* bismuth tantalate [Cmc2₁, orthorhombic]: SevenNet-l3i5+D3(BJ) (machine-learned potential) atomic volume 13.9 Å^3/atom; vs experiment: BiTaO4 (Pnna): volume = 13.72 Å³/atom (diffraction)
* PbSi4C3Ge2 [R3m], at 4 GPa: r²SCAN+rVV10 near-Fermi-level density of states (DOS, window half-width ≈ 0.2 eV) 0.148 states/eV per atom
* ordered P₂Se₀.₅S₂.₅ [Cm, monoclinic]: PBE+D3(BJ) calculated energy band gap 0.00 eV
* BGaP₂ [P-4m2, tetragonal]: DFT (r2SCAN) lowest zone-center optical phonon frequency (negative if imaginary) 92.01 cm-1